Q: What does PBE+D2 give for CuInSe₂ in R3m?
A: The density of states within about 0.2 eV of the Fermi level is 0.154 states/eV per atom and the mean Fermi velocity is 2.866 10⁵ m/s.

Q: What does DFT (PBEsol) give for cubic GeTe?
A: The lattice constant a is 5.893 Å, the density is 6.500 g/cm³ and the mean distance to the nearest neighbour is 2.946 Å.
In experiments on it, a = 6.02 Å (cubic) and the density is 6.14 g/cm³ (halite).

Q: What does SCAN give for TiSb in Fm-3m?
A: The density of states within about 0.2 eV of the Fermi level is 1.023 states/eV per atom and the mean Fermi velocity is 3.680 10⁵ m/s.

Q: What does r2SCAN meta-GGA give for AlGa3P4 in P-43m?
A: The volume is 20.6 Å³ per atom.

Task: estimate the DFT-LDA result for PdAg₂Cu₃Sn₂ in Pm (uniaxially strained by -0.8% along [100]) (remark: doubtful).
Answer: energy relative to the unstrained cell 0.235 meV/atom

Q: What does PBE+D3(BJ) give for ordered Sn₀.₅Ge₀.₅Sb₂Te₄ in Cm (biaxially strained by -1.5% in the (100) plane, cell otherwise fixed)?
A: The mean distance to the nearest neighbour is 2.962 Å, the shortest distance from Sn to its first shell of neighbours is 2.957 Å and the longest distance from Sn to its first shell of neighbours is 3.248 Å.

Task: estimate the DFT (PBEsol) result for Zr2Al in I4/mcm (+1.6% biaxial strain in the (001) plane, other dimensions held).
Answer: computed band gap 0.00 eV
Experiment gives unstrained Zr2Al (phase not stated) a band gap of 0 eV (metallic, no gap).

Q: What does DFT (PBE) give for HfRhSn in P-62m?
A: The density of states within about 0.2 eV of the Fermi level is 0.544 states/eV per atom.

Q: What does MACE-MPA-0 (machine-learned potential) give for Fe₅CoPtNi in P4/mmm (uniaxially strained by -0.8% along [010])?
A: The energy relative to the unstrained cell is 0.215 meV/atom and the uniaxial stress, positive in tension is -0.690 GPa.

Task: estimate the HSE06 hybrid DFT result for cubic SrTiO3 in Pm-3m (+1.6% biaxial strain in the (001) plane, other dimensions held).
Answer: computed smallest direct gap 3.543 eV
In experiments on unstrained SrTiO3 (perovskite, Pm-3m), the smallest direct gap is 3.75 eV (ellipsometry).

Task: estimate the SevenNet-l3i5 (machine-learned potential) result for TaAl3 in Imm2.
Answer: volume 16.4 Å³ per atom
Experimentally, TaAl3 (I4/mmm) has a volume of 15.75 Å³/atom (293 K, diffraction).

Task: estimate the DFT-LDA result for SnMoS₄ in P-6m2 (remark: doubtful: the gap is so narrow that the bands may be crossed or inverted).
Answer: computed smallest direct gap 1.165 eV

Task: estimate the PET-MAD-S 1.6 (machine-learned potential) result for Ag₂Tl₂AsCl in Pmn2₁ (uniaxially strained by -2% along [001]).
Answer: volume 27.9 Å³ per atom

Task: estimate the DFT (PBE) result for ordered Al₀.₅Ga₀.₅P in P3m1 (+2% (0001) biaxial strain).
Answer: hole mass (harmonic mean over directions) 0.276 m_e, energy relative to the unstrained cell 8.576 meV/atom and mean in-plane stress, positive in tension 3.407 GPa

Q: What does DFT (PBEsol) give for Ga₃Al₄P₇ in R3m (R3m configuration, 43% heteroatomic pairs)?
A: The volume is 20.3 Å³ per atom.

Task: estimate the MACE-MPA-0 (machine-learned potential) result for ordered Sn₀.₁₂₅Si₀.₃₇₅Ge₀.₅ in I-42m.
Answer: volume 23.2 Å³ per atom